First-principles data

compound; symmetry; case; method; result; experiment
Li2BaS2; P-3m1; -; PET-OMAD-S+D3(BJ) (machine-learned potential); "polycrystalline shear modulus in the Voigt-Reuss-Hill approximation 27.18 GPa; Young's modulus E in the Hill approximation 67.49 GPa; elastic stiffness c11 69.49 GPa; elastic stiffness c12 22.83 GPa; elastic stiffness c13 29.54 GPa; elastic stiffness c33 95.69 GPa"; -
zinc-blende gallium antimonide; F-43m; -; optB88-vdW; "polycrystalline shear modulus in the Voigt-Reuss-Hill approximation 27.79 GPa; Young's modulus E in the Hill approximation 68.58 GPa; elastic stiffness c11 69.27 GPa; elastic stiffness c12 29.75 GPa; elastic stiffness c44 34.93 GPa; Poisson's ratio (Hill) 0.234"; shear modulus = 34.2 GPa (isotropic average of measured elastic constants), Young's modulus = 85 GPa (polycrystal, 298 K), C11 = 88.3 GPa (zincblende, 300 K), C12 = 41.2 GPa (302 K, ultrasonic pulse-echo), C44 = 43.16 GPa (single crystal, 298 K), Poisson's ratio = 0.248 (isotropic average of measured elastic constants)
yttrium orthoaluminate; Imma; -; DFT (PBEsol); "polycrystalline shear modulus in the Voigt-Reuss-Hill approximation 104.2 GPa; Young's modulus E in the Hill approximation 266.4 GPa; Poisson's ratio (Hill) 0.278; longitudinal sound speed in the polycrystalline material 7.925 km s⁻¹; polycrystalline transverse sound velocity 4.392 km s⁻¹"; YAlO3 (perovskite structure, Pnma): longitudinal speed of sound = 8.12 km/s (polycrystal), transverse speed of sound = 4.57 km/s (polycrystal)
W3Mn; R-3m; -; PET-OMat-S (machine-learned potential); "polycrystalline shear modulus in the Voigt-Reuss-Hill approximation 118.1 GPa; Young's modulus E in the Hill approximation 307.7 GPa; elastic stiffness c11 411.9 GPa; elastic stiffness c12 174.4 GPa; elastic stiffness c13 177.9 GPa; elastic stiffness c33 452.6 GPa"; -
sulphur; P3_121; -; PET-OMat-S+D3(BJ) (machine-learned potential); "polycrystalline shear modulus in the Voigt-Reuss-Hill approximation 11.01 GPa; Young's modulus E in the Hill approximation 26.59 GPa; elastic stiffness c11 16.80 GPa; elastic stiffness c12 4.74 GPa; elastic stiffness c13 4.38 GPa; elastic stiffness c33 117.9 GPa"; "S (Fddd): Young's modulus = 19.5 GPa; S (orthorhombic, Fddd): shear modulus = 5.3 GPa (single crystal, 298 K, isotropic average)"
wurtzite gallium(III) nitride; P6_3mc; at a pressure of 10 GPa; GFN1-xTB (tight binding); "polycrystalline shear modulus in the Voigt-Reuss-Hill approximation 54.64 GPa; Young's modulus E in the Hill approximation 145.2 GPa; enthalpy relative to the P63/mmc phase -186.7 meV/atom"; GaN (P63mc) at ambient pressure: shear modulus = 118 GPa, Young's modulus = 294 GPa
MgCd2Hg3Se6; P3m1; -; SevenNet-l3i5 (machine-learned potential); "polycrystalline shear modulus in the Voigt-Reuss-Hill approximation 13.52 GPa; Young's modulus E in the Hill approximation 36.75 GPa; elastic stiffness c11 65.86 GPa; elastic stiffness c12 35.01 GPa; elastic stiffness c13 30.08 GPa; elastic stiffness c33 68.18 GPa"; -
PtHfSe4; P2/m; -; PBE+D3(BJ); "polycrystalline shear modulus in the Voigt-Reuss-Hill approximation 22.62 GPa; Young's modulus E in the Hill approximation 56.87 GPa; Poisson's ratio (Hill) 0.257"; -